Simulation summary

## Ba2Bi2O7 in Imma
DFT (PBEsol) results
theoretical electronic band gap: 0.15 eV

## RuCo3 in P4/mmm, on the lattice of MnCo3
vdW-DF2 results
theoretical electronic band gap: 0.00 eV

## Mg₂SnSiN₄ in I4̄, No. 82
HSE06@PBE results
theoretical electronic band gap: 3.38 eV

## IrI₃ (iridium(III) iodide) in C2/m, No. 12
r2SCAN meta-GGA results
theoretical electronic band gap: 1.44 eV
measured: band gap 1.49 eV (powder, 295 K, diffuse reflectance)

## Na₃NiO₂ in P4₂/mnm, No. 136
N12-SX results
theoretical electronic band gap: 3.34 eV

## Sc₄In₃N₇ in I4/mmm, No. 139, at p = 12 GPa
DFT-LDA results
theoretical electronic band gap: 0.26 eV

## CI₃F in Pnma, No. 62, at p = 6 GPa
HSE06+D3(BJ) results
theoretical electronic band gap: 2.49 eV

## ordered Cd₀.₅Zn₀.₅S in Pna2₁, No. 33
DFT (PBEsol) results
theoretical electronic band gap: 1.51 eV

## AuSnSb in P4̄3m, No. 215
r2SCAN+D3(BJ) results
theoretical electronic band gap: 0.00 eV

## V₃Co₂ in C2/c, No. 15
HSE06 hybrid DFT results
theoretical electronic band gap: 0.00 eV

## GeBi₆Te₁₀ in R3̄m, No. 166
HSE06+D3(BJ) results
theoretical electronic band gap: 0.95 eV

## TaNb3Pt2Si4 in Cm
GAM results
theoretical electronic band gap: 0.00 eV

## Sc2Ti2O7 in Fd-3m, at 8 GPa
HSE06 hybrid DFT results
theoretical electronic band gap: 4.02 eV

## Cl (chlorine) in Cmce, No. 64, at p = 3 GPa
HSE06+D3 results
theoretical electronic band gap: 4.19 eV

## LaLuAl₂O₆ in P3̄m1, No. 164, at p = 20 GPa
HSE06 hybrid DFT results
theoretical electronic band gap: 5.58 eV

## Ta₅CN₄ in R3̄m, No. 166, at p = 4.5 GPa
r2SCAN meta-GGA results
theoretical electronic band gap: 0.00 eV

## Ba₄IrSe₆ in R3̄c, No. 167
HSEsol results
theoretical electronic band gap: 0.00 eV

## Fe₃Pd₃Mn₂ in Pmmm, No. 47, (001) biaxial strain, ε_∥ = +1.6%, ε_⊥ = 0
DFT (PBEsol) results
remark: not the ground state
theoretical electronic band gap: 0.00 eV

## ordered KTe₀.₇₅Se₀.₂₅ in Pm, No. 6
HSE06 hybrid DFT results
theoretical electronic band gap: 1.48 eV

## CTe₁₄ in R3̄m, No. 166
r2SCAN+rVV10+SOC results
theoretical electronic band gap: 0.75 eV

## Zr₄S₅Se₂Te in P3m1, No. 156, at p = 8 GPa
HSE06+D3(BJ) results
theoretical electronic band gap: 0.00 eV

## TiNbMo₅ in Fmm2, No. 42
PBEsol+DMFT results
theoretical electronic band gap: 0.00 eV

## Hf₅Zn₄Al in P4/mmm, No. 123
HSE12s+SOC results
theoretical electronic band gap: 0.00 eV

## RaAgSF in P4/nmm, No. 129, uniaxial strain ∥ [001]: +3%
HSEsol results
theoretical electronic band gap: 2.10 eV